Computed values

| compound | space group | case | experimental value | theory | remark | theoretical bandgap energy [eV] |
|---|---|---|---|---|---|---|
| spinel zinc cobaltite | - | - | ZnCo2O4 (Fd-3m): optical gap 2.26 eV (film, optical transmission) | HSE06+D3 | - | 4.06 |
| Ba<sub>4</sub>B<sub>11</sub>O<sub>20</sub>F | Cmc2<sub>1</sub> | r2SCAN-optimized structure | - | DD-RSH-CAM with spin-orbit coupling | - | 9.12 |
| calcite-type iron borate | - | based on the r²SCAN + U crystal structure | - | B3LYP | - | 3.57 |
| RbTbSe<sub>2</sub> | R-3m | using the r2SCAN-rVV10 relaxed structure | - | an optimally tuned hybrid | 4f levels left out | 3.42 |
| franklinite (zinc ferrite) | - | based on the r²SCAN + U crystal structure | optical gap 1.92 eV | PBE0 | - | 3.61 |
| pyrite-type osmium disulfide | - | - | optical gap 2.0 eV (300 K, direct) | PBE0 | - | 1.78 |
| tetragonal PbTiO3 | P4mm | on the r2SCAN structure | - | HISS | - | 3.64 |
| half-Heusler LiCdP | - | - | band gap 1.3 eV (half-Heusler) | DFT-HSE06 | - | 1.41 |
| chalcopyrite copper aluminum ditelluride | - | - | band gap 2.06 eV (chalcopyrite, 300 K) | revPBE | - | 0.97 |
| orthorhombic beryllium silicon nitride | - | - | - | r²SCAN0 | - | 7.68 |
| titanium tetrachloride (TiCl<sub>4</sub>) | P2<sub>1</sub>/c | - | - | SCAN | - | 3.73 |
| wurtzite-stannite Cu<sub>2</sub>CdSiS<sub>4</sub> | - | r2SCAN-optimized structure | band gap 2.45 eV (orthorhombic) | PBE0 | - | 3.02 |
| monoclinic GaTe | C2/m | on the r2SCAN+rVV10 structure | band gap 1.69 eV (298 K) | G0W0@r²SCAN, plus r²SCAN's shift by spin-orbit coupling | - | 1.88 |
| CsGdHgSe<sub>3</sub> | Cmcm | - | band gap 2.54 eV (orthorhombic, single crystal, (010) face) | r²SCAN0 | - | 3.29 |
| yttrium aluminum garnet (YAG) | - | r2SCAN-optimized structure | band gap 8.0 eV | r²SCANh | - | 6.00 |
| gamma-copper(I) bromide | - | r2SCAN-optimized structure | band gap 3.08 eV | DD-RSH-CAM with spin-orbit coupling | - | 3.70 |
| antimony sulfobromide (SbSBr) | Pnma | using the r2SCAN-rVV10 relaxed structure | band gap 2.22 eV (SbSI type) | DFT-HSE06 | - | 2.39 |
| rock-salt ytterbium arsenide | - | - | band gap 0 eV (a metal, no gap) | HSEsol | - | 0.00 |
| eskolaite (chromia) | - | based on the r²SCAN + U crystal structure | band gap 3.5 eV (eskolaite) | DFT-HSE06 | - | 4.52 |
| KAg2SbS3 | P-1 | - | - | r²SCAN0 | - | 3.61 |
| lutetium nitride (LuN) | Fm-3m | - | band gap 1.6 eV (rock-salt) | r²SCANh | - | 0.83 |
| Na2CdGe2S6 | Cc | on the r2SCAN structure | - | PBE0 | - | 4.12 |
| chalcopyrite copper gallium diselenide | - | r2SCAN-optimized structure | band gap 1.7 eV (experimental value quoted from Samanta) | r²SCAN0 | - | 2.24 |
| Ga<sub>2</sub>Sn<sub>2</sub>S<sub>5</sub> | Pna2<sub>1</sub> | - | Ga2Sn2S5 (orthorhombic): band gap 2.02 eV | PBE0 | - | 3.02 |